Simulation summary

Calculations on CoNi3 (space group Cmmm, no. 65) (ε_biax = -2% in the (001) plane) with GGA-PBEsol yield a density of states within about 0.2 eV of the Fermi level of 1.331 states/eV per atom, a mean Fermi velocity of 2.524 10⁵ m/s, a spin polarisation near the Fermi level of -77.55 %, a largest spin moment on one atom of 1.730 μB, an energy relative to the unstrained cell of 13.16 meV/atom and a mean in-plane stress, positive in tension of -9.799 GPa. In experiments on unstrained CoNi3 (alloy, Fm-3m), the ordered moment is 1.9 μB (for Co, neutron diffuse scattering). With r2SCAN meta-GGA, we obtain for Cd2FeClBr5 (space group P3m1) a density of states within about 0.2 eV of the Fermi level of 0.366 states/eV per atom, a spin polarisation near the Fermi level of -100 % and a largest spin moment on one atom of 3.618 μB. Calculations on Cu3AsSe2S2 (space group Cmm2) with r2SCAN meta-GGA yield a density of states within about 0.2 eV of the Fermi level of 0.222 states/eV per atom. Calculations on Zr2FeCu3 (space group R-3m, no. 166) (with the lattice vectors of Zr2FePt3) with GGA-PBEsol yield a density of states within about 0.2 eV of the Fermi level of 1.231 states/eV per atom, a spin polarisation near the Fermi level of -23.25 % and a largest spin moment on one atom of 2.196 μB. Calculations on SrCuOTe (space group Cmcm) with PBE+U yield a density of states within about 0.2 eV of the Fermi level of 0.504 states/eV per atom. With r2SCAN meta-GGA, we obtain for Nb4VC2N3 (space group P-6m2, no. 187) a density of states within about 0.2 eV of the Fermi level of 0.495 states/eV per atom. Calculations on ZrVN2 (space group P4/mmm) with revTPSS yield a density of states within about 0.2 eV of the Fermi level of 0.626 states/eV per atom, a mean Fermi velocity of 4.052 10⁵ m/s, a spin polarisation near the Fermi level of 45.11 % and a largest spin moment on one atom of 1.265 μB. Calculations on Ta2NbMoP4 (space group P3m1) (+3% biaxial strain in the (0001) plane) with r2SCAN meta-GGA yield a density of states within about 0.2 eV of the Fermi level of 0.270 states/eV per atom, an energy relative to the unstrained cell of 25.46 meV/atom and a mean in-plane stress, positive in tension of 8.597 GPa. Calculations on CuPt-ordered In2SbAs (space group R3m) with GGA-PBEsol yield a density of states within about 0.2 eV of the Fermi level of 0.035 states/eV per atom and an energy relative to the I-42d structure of 15.96 meV/atom. Calculations on NaZnO4 (space group P2/m, no. 10) with PBE+D3(BJ) (remark: doubtful: the average over energy may be far from the value at the Fermi level itself, and can even change the other way) yield a density of states within about 0.2 eV of the Fermi level of 0.750 states/eV per atom. With GGA-PBEsol, we obtain for Cd4MnSe5 (space group R3m) (at 1 GPa) (remark: doubtful: the average over energy may be far from the value at the Fermi level itself, and can even change the other way) a density of states within about 0.2 eV of the Fermi level of 0.010 states/eV per atom. With rSCAN, we obtain for NiRu2 (space group Immm, no. 71) a density of states within about 0.2 eV of the Fermi level of 0.930 states/eV per atom and a mean Fermi velocity of 3.939 10⁵ m/s. Calculations on LiAg6Cd (space group P4/mmm, no. 123) with LAK yield a density of states within about 0.2 eV of the Fermi level of 0.270 states/eV per atom. Calculations on Ti6GaPb (space group P-6m2) with DFT-LDA (remark: doubtful) yield a density of states within about 0.2 eV of the Fermi level of 0.891 states/eV per atom. Calculations on TiMoC2 (space group R-3m) with GGA-PBE yield a density of states within about 0.2 eV of the Fermi level of 0.325 states/eV per atom and a mean Fermi velocity of 5.349 10⁵ m/s. Calculations on AuPdSn2 (space group P-3m1, no. 164) with LAK yield a density of states within about 0.2 eV of the Fermi level of 0.295 states/eV per atom and a mean Fermi velocity of 11.42 10⁵ m/s.